Calculated properties

tetragonal intermetallic Zr5Ru3 (space group #123)
functional: PBEsol
remark: without LO-TO splitting
highest phonon wavenumber at q = 0 (without LO–TO splitting): 247 cm⁻¹

wurtzite OZn, [11-20] axis strained uniaxially by -1%
functional: r2SCAN
remark: without LO-TO splitting
highest phonon wavenumber at q = 0 (without LO–TO splitting): 547 cm⁻¹
experimental value: unstrained OZn (P63mc): highest zone-centre phonon 551.7 cm⁻¹ (single crystal, 10 K, inelastic neutron scattering)

tetragonal intermetallic Sc3Co2Ga (space group #123), [001] axis strained uniaxially by -2.4%
functional: PET-OMat-S (machine-learned potential)
remark: without LO-TO splitting
highest phonon wavenumber at q = 0 (without LO–TO splitting): 299 cm⁻¹

trigonal MoReS3Te (space group #156), under an applied pressure of 6 GPa
functional: rVV10
remark: without LO-TO splitting
highest phonon wavenumber at q = 0 (without LO–TO splitting): 443 cm⁻¹

tetragonal intermetallic Sc2RuNi (space group #123), under an applied pressure of 20 GPa
functional: r2SCAN
remark: without LO-TO splitting
highest phonon wavenumber at q = 0 (without LO–TO splitting): 372 cm⁻¹

tetragonal intermetallic ScZnIn2 (space group #123)
functional: HSE06
remark: without LO-TO splitting
highest phonon wavenumber at q = 0 (without LO–TO splitting): 231 cm⁻¹

monoclinic CGePb4 (space group #8)
functional: PET-OMAD-S (machine-learned potential)
remark: doubtful: it relaxed to a cell whose proportions differ from the given one's by over 8%; without LO-TO splitting
highest phonon wavenumber at q = 0 (without LO–TO splitting): 596 cm⁻¹

D022 Pt3V, [110] axis strained uniaxially by +1.5%
functional: HSEsol
remark: without LO-TO splitting
highest phonon wavenumber at q = 0 (without LO–TO splitting): 213 cm⁻¹